First-principles data

With r2SCAN meta-GGA, we obtain for RhAg4 in No. 87 (remark: without LO-TO splitting) a highest zone-center phonon of 171 cm⁻¹. Calculations on AgAuN4Te2 in No. 2 (+1.5% strain along [010], no Poisson relaxation) with HSE06+D3 yield a lowest optical phonon at the zone centre (negative if imaginary) of 30.93 cm⁻¹. With r2SCAN+D3(BJ)-ATM, we obtain for KNa2ZnH5 in Immm (-1.5% biaxial strain in the (001) plane) an energy relative to the unstrained cell of 1.396 meV/atom and a mean in-plane stress, positive in tension of -1.219 GPa. With PET-OMAD-S (machine-learned potential), we obtain for RbKNaAs in No. 186 a lowest optical phonon at the zone centre (negative if imaginary) of 45.28 cm⁻¹. Calculations on AlGaTe3 in No. 9 ((100) in-plane biaxial strain of -1%) with DFT (PBEsol) yield a lowest optical phonon at the zone centre (negative if imaginary) of 30.50 cm⁻¹. With HISS, we obtain for ordered Ba0.5Sr0.5GaGe in No. 99 a volume of 27.4 Å³ per atom. Calculations on Li3Lu2ScPt3Si3 in No. 44 with r2SCAN meta-GGA yield a formation energy of -0.93 eV per atom. With r2SCAN meta-GGA, we obtain for Ca2CdSe3 in Immm (remark: without LO-TO splitting) a highest zone-center phonon of 280 cm⁻¹. Calculations on NbPtGe in No. 186 (in the ZrPtGe lattice) with DFT-LDA yield a density of states within about 0.2 eV of the Fermi level of 1.057 states/eV per atom. Calculations on Al4N3P in Cm (+0.75% shear strain between [010] and [100]) with HSE06 hybrid DFT yield a lowest optical phonon at the zone centre (negative if imaginary) of 156.1 cm⁻¹. Calculations on MgTi2W in P4/mmm with HSE06 hybrid DFT yield a formation energy of 0.07 eV per atom. In experiments on LaScO3 (Pnma), the volume is 13.31 Å³/atom (diffraction). With r2SCAN meta-GGA, we obtain for lanthanum scandate in No. 161 a volume of 13.4 Å³ per atom. Calculations on InBiO4 in No. 13 with r2SCAN meta-GGA yield a lattice constant a of 4.947 Å, a lattice constant b of 5.876 Å, a lattice constant c of 5.394 Å, a density of 8.217 g/cm³, a mean distance to the nearest neighbour of 2.092 Å and a β of the conventional cell of 91.65 °. With DFT-LDA, we obtain for molybdenum diphosphide in No. 36 (shear strain of +6.75% between the [001] and [010] directions) a density of states within about 0.2 eV of the Fermi level of 0.186 states/eV per atom, an energy relative to the unstrained cell of 32.88 meV/atom and a shear stress of 10.82 GPa. Calculations on ZrNi2Si2 in No. 139 with DFT (PBEsol) yield a phonon-limited resistivity at 300 K of 12.2 μΩ cm. With DFT (PBEsol), we obtain for ordered Mg0.5Zn0.5O in No. 160 ((0001) in-plane biaxial strain of -1%) an energy relative to the unstrained cell of 2.056 meV/atom and a mean in-plane stress, positive in tension of -2.605 GPa. With vdW-DF, we obtain for TiPtRhZn in No. 119 a formation energy of -0.85 eV per atom. With PET-OMAD-S (machine-learned potential), we obtain for In3Al2As5 in I-4m2 a bulk modulus of 58 GPa. With r2SCAN meta-GGA, we obtain for gamma-CuTi-type TiAg (uniaxially strained by +2.4% along [110]) a density of states within about 0.2 eV of the Fermi level of 0.382 states/eV per atom, a mean Fermi velocity of 4.369 10⁵ m/s, an energy relative to the unstrained cell of 2.038 meV/atom and a uniaxial stress, positive in tension of 1.655 GPa. Calculations on KCd4Sb3 in No. 123 with MACE-MPA-0 (machine-learned potential) yield a lowest optical phonon at the zone centre (negative if imaginary) of 21.54 cm⁻¹. Calculations on Rb2NaAsF6 in No. 225 with DFT-LDA yield a mean electronic relative permittivity of 2.442, a long-wavelength refractive index (mean over directions) of 1.563 and a birefringence (extraordinary less ordinary index) of 0.000. With mBEEF, we obtain for LaPtSb in No. 194 a theoretical band gap of 0.00 eV. With r2SCAN meta-GGA, we obtain for ordered Mg0.25Zn0.75S0.25Te0.5Se0.25 in No. 25 a formation energy of -0.82 eV per atom. With B1WC, we obtain for Cs2LiBiCl6 in No. 225 a theoretical band gap of 4.58 eV. Calculations on CaScCu2Pb2 in No. 164 with DFT (PBEsol) yield a volume of 21.5 Å³ per atom. Calculations on ordered AgGaS1.5Te0.5 in No. 5 ((001) in-plane biaxial strain of +3%, no out-of-plane cell relaxation) with HSE06 hybrid DFT yield a theoretical band gap of 1.71 eV. Calculations on Li2MgZnH6 in R3 (at 12 GPa) with r2SCAN meta-GGA yield a lattice constant a of 4.564 Å, a lattice constant c of 12.18 Å, a density of 2.486 g/cm³, a mean distance to the nearest neighbour of 1.740 Å, a shortest distance from Li to its first shell of neighbours of 1.744 Å and a longest distance from Li to its first shell of neighbours of 1.902 Å. Calculations on PtPd2 in No. 63 (in the PtNi2 lattice) with DFT (PBEsol) (remark: without LO-TO splitting) yield a highest zone-center phonon of 338 cm⁻¹. As measured, unstrained ZrO2 (P42/nmc) has a thermal conductivity of 2.3 W/(m K) (TZP ceramic). As measured, unstrained ZrO2 (tetragonal (Y-TZP), P42/nmc) has a thermal conductivity of 3 W/(m K) (ceramic, yttria-stabilised). Calculations on t-zirconium oxide (uniaxially strained by +1% along [001]) with DFT (PBEsol) yield a lowest optical phonon at the zone centre (negative if imaginary) of 105.5 cm⁻¹, a mean lattice thermal conductivity at 300 K of 5.115 W/(m K), a lattice thermal conductivity across the c axis at 300 K of 5.719 W/(m K), a lattice thermal conductivity along the c axis at 300 K of 3.906 W/(m K) and a mean lattice thermal conductivity at 300 K with a single isotope of each element of 5.132 W/(m K). Calculations on CrRh4 in I4/m (+0.5% uniaxial strain along [100]) with AM05+SOC yield a density of states within about 0.2 eV of the Fermi level of 1.134 states/eV per atom, a largest spin moment on one atom of 1.929 μB and a largest orbital moment on one atom, in size of 0.017 μB. With DFT (PBEsol), we obtain for ZrMoN in P4/nmm (at 8 GPa) a lowest optical phonon at the zone centre (negative if imaginary) of 138.8 cm⁻¹. With DFT (PBEsol), we obtain for Al6N5As in No. 157 a bulk modulus of 166 GPa.